Ca$_{3}$Mg$_{2}$Cu$_{2}$As$_{4}$ (space group P-3m1, #164) / DD-r2SCANH / calculated largest energy gap near the Fermi level 1.036 eV / calculated energy gap between occupied and unoccupied states 1.036 eV
Ag2CdSiS4 (space group Pmn21), Te substituting for S (site 1 of 3), 12.5% Te / HSE06 / calculated largest energy gap near the Fermi level 1.526 eV / calculated energy gap between occupied and unoccupied states 1.526 eV; vs measured: undoped Ag2CdSiS4 (Pmn21): band gap = 2.56 eV (powder, diffuse reflectance)
Sr$_{4}$IrPt$_{3}$Si$_{4}$ (space group I-42m, #121) / PBEsol (remark: doubtful) / energy relative to the composition-weighted average of SrIrSi and SrPtSi in their P4/nmm forms -5.149 meV/atom
Ti$_{3}$Co$_{4}$Zn (space group R-3m, #166), niobium atom occupying a titanium lattice site (14-fold site), 1-in-12 replacement / r2SCAN / substitution energy 0.61 eV
Al$_{3}$InGa$_{2}$Te$_{6}$ (space group Cm, #8) / r2SCAN / In–neighbour distance averaged over the 6 closest atoms 3.078 angstrom / Al–neighbour distance averaged over the 6 closest atoms 2.910 angstrom
Nb$_{3}$Ru (space group Immm, #71), (100) surface plane, 9.6 Å thick layer / PBEsol / density of states within about 0.2 eV of the Fermi energy 0.977 states/eV per atom
Nb$_{2}$NiGe$_{2}$ (space group C2/m, #12), (100) surface plane, 17.1 Å thick layer / PBEsol / surface formation energy 2.02 J m⁻²
MoGeSi (space group P4/mmm, #123), (110) surface plane, 4.6 Å thick layer / HSE06 / calculated E$_{g}$ 0.00 eV
Zr$_{3}$W$_{3}$C$_{5}$ (space group Cm, #8) / optB88-vdW / density of states within about 0.4 eV of the Fermi energy 0.378 states/eV per atom
W$_{6}$Mo (space group I4/mmm, #139), (100) surface plane, 4.7 Å thick layer / PET-MAD-S 1.6 (machine-learned potential) / surface formation energy 4.29 J m⁻²
ScTi7As8 (space group Cm) / BEEF-vdW / density of states within about 0.4 eV of the Fermi energy 0.560 states/eV per atom
Cr$_{2}$Al (space group P-3m1, #164), (10-10) surface plane, 14.1 Å thick layer / r2SCAN / surface formation energy 3.51 J m⁻²